First-principles data

Task: estimate the r²SCAN result for tetragonal BaHg2Sn2 (#139).
Answer: volume per atom 30.1 A^3/atom

Q: What does r²SCAN give for CoTiVS4 (Cm)?
A: The volume per atom is 16.4 A^3/atom.

Task: estimate the r2SCAN+rVV10 result for rhombohedral HgO (#148).
Answer: volume per atom 18.7 A^3/atom
Measurements on HgO (Imm2) find a volume of 16.13 Å³/atom (diffraction).

Q: What does r²SCAN give for LaMn2Ni3 (Amm2)?
A: The volume per atom is 15.6 A^3/atom.